First-principles data

Formula	Symmetry	Theory	Remark	V/N [A^3/atom]	experiment
diamond-cubic Ge	Fd-3m	PBEsol	-	23.2	volume = 22.63 Å³/atom (diffraction)
SnPb2Hg	Cm, #8	PET-OMAD-S (machine-learned potential)	doubtful	27.5	-
ScGe2NbTe8	Cm	PBEsol	-	27.8	-
ZnGePAs	R3m, #160	PET-OMAD-S (machine-learned potential)	-	21.1	-
ordered K0.5Na0.5NbO3	R3, #146	PBE	-	14.5	-
ordered PbZr0.5Ti0.5O3	P4mm, #99	PW91	-	14.1	-
L12 ZnPt3	Pm-3m, #221	PBEsol	-	14.5	volume = 14.75 Å³/atom (diffraction)
mercury indium selenide (HgIn2Se4)	C2, #5	r2SCAN	-	29.5	HgIn2Se4 (I-4): volume = 28.00 Å³/atom (diffraction)
NiPd3AgCuIn2	Pm	r2SCAN	-	15.4	-
ordered Ga0.5Al0.5N	P3m1, #156	LDA	-	10.7	-
CdCa2C3N6	C2/m, #12	PBEsol	-	13.9	-
ordered Zr0.5Ti0.5GeSi	C2, #5	PBEsol	-	15.9	-
monoclinic ZrO2	P21/c	PBEsol	-	11.6	volume = 11.73 Å³/atom (298 K, diffraction)
antimony trisulfide (Sb2S3)	R-3m, #166	SevenNet-l3i5+D3(BJ) (machine-learned potential)	-	23.0	Sb2S3 (Pnma): volume = 24.16 Å³/atom (diffraction)
3C-silicon carbide	-	PBE	-	10.5	volume = 10.35 Å³/atom (diffraction)
ordered AlAs0.5P0.5	P-4m2, #115	LAK	-	22.1	-